Computed values

Q: What does revPBE give for intermetallic TiNbRu4Al2 [P4/mmm] (1/1 SL) (remark: doubtful: the average over energy may be far from the value at the Fermi level itself, and can even change the other way)?
A: The density of states within about 0.4 eV of the Fermi energy is 0.384 states/eV per atom.

Q: What does r2SCAN give for NiCoGeSi [Pmm2]?
A: The density of states within about 0.4 eV of the Fermi energy is 0.507 states/eV per atom.

Q: What does r2SCAN give for the nickel cobalt silicide NiCoSi [Pnma]?
A: The density of states within about 0.4 eV of the Fermi energy is 0.667 states/eV per atom.

Q: What does PBEsol give for ordered Ta0.5Nb0.5Ga3 [Cmme] (2/2 SL)?
A: The density of states within about 0.4 eV of the Fermi energy is 0.227 states/eV per atom.

Q: What does PBE+D4 give for CsCl-type AuMg?
A: The density of states within about 0.4 eV of the Fermi energy is 0.275 states/eV per atom.

Q: What does PBE give for NiZnSb [F-43m]?
A: The density of states within about 0.4 eV of the Fermi energy is 0.372 states/eV per atom.

Task: estimate the WC result for the zirconium molybdenum nitride ZrMoN2 [P-6m2].
Answer: density of states within about 0.4 eV of the Fermi energy 0.437 states/eV per atom

Task: estimate the PBE result for Pb2CGe [R3m].
Answer: density of states within about 0.4 eV of the Fermi energy 0.270 states/eV per atom

Task: estimate the SCAN result for intermetallic Nb6IrAu [Pm-3] (1/1 SL).
Answer: density of states within about 0.4 eV of the Fermi energy 0.841 states/eV per atom

Task: estimate the PBEsol result for strontium subnitride [R-3m].
Answer: density of states within about 0.4 eV of the Fermi energy 0.338 states/eV per atom

Task: estimate the PBE result for ZrTiSi2 [P21/m] (2 + 2 superlattice) (remark: doubtful: the average over energy may be far from the value at the Fermi level itself, and can even change the other way).
Answer: density of states within about 0.4 eV of the Fermi energy 0.368 states/eV per atom

Task: estimate the PBEsol result for SnCdNP [P3m1].
Answer: density of states within about 0.4 eV of the Fermi energy 0.464 states/eV per atom

Task: estimate the PBE result for α-tungsten disilicide.
Answer: density of states within about 0.4 eV of the Fermi energy 0.132 states/eV per atom

Task: estimate the PBE result for ordered NiGe0.5Si0.5 [Pmm2].
Answer: density of states within about 0.4 eV of the Fermi energy 0.320 states/eV per atom

Q: What does r2SCAN+rVV10 give for FeWSi2 [Amm2]?
A: The density of states within about 0.4 eV of the Fermi energy is 0.459 states/eV per atom, the spin polarisation near the Fermi level is 9.29 % and the maximum local spin moment is 1.669 Bohr magnetons.

Task: estimate the AM05 result for Ga2AlBN2As2 [Pm] (1 + 1 superlattice).
Answer: density of states within about 0.4 eV of the Fermi energy 0.100 states/eV per atom

Q: What does PBEsol give for ordered MnAlSi0.5Ge0.5 [P4/nmm] (2/2 SL)?
A: The density of states within about 0.4 eV of the Fermi energy is 0.523 states/eV per atom, the spin polarisation near the Fermi level is -36.54 % and the maximum local spin moment is 1.904 Bohr magnetons.

Task: estimate the PBE result for CaCdAsH [P4/mmm] (1 + 1 superlattice).
Answer: density of states within about 0.4 eV of the Fermi energy 0.110 states/eV per atom

Q: What does r2SCAN+D4 give for In2NSb [P-4m2]?
A: The density of states within about 0.4 eV of the Fermi energy is 0.412 states/eV per atom.

Q: What does PBEsol give for intermetallic MoNi3 [Pmmn]?
A: The density of states within about 0.4 eV of the Fermi energy is 0.793 states/eV per atom.

Task: estimate the PBEsol result for ordered NbS1.5Te0.5 [P3m1] (remark: doubtful).
Answer: density of states within about 0.4 eV of the Fermi energy 0.748 states/eV per atom

Task: estimate the rSCAN result for MnP-type palladium monosilicide [Pnma] (remark: doubtful: the average over energy may be far from the value at the Fermi level itself, and can even change the other way).
Answer: density of states within about 0.4 eV of the Fermi energy 0.246 states/eV per atom

Task: estimate the r2SCAN result for intermetallic CoPd [P-6m2] (1/1 SL).
Answer: density of states within about 0.4 eV of the Fermi energy 0.912 states/eV per atom, spin polarisation near the Fermi level -71.69 % and maximum local spin moment 2.137 Bohr magnetons
Measurements on CoPd (alloy, Fm-3m) find an ordered moment of 2 μB (for Co, neutron diffuse scattering).

Task: estimate the LDA result for TaNbC2 [P-6m2].
Answer: density of states within about 0.4 eV of the Fermi energy 0.419 states/eV per atom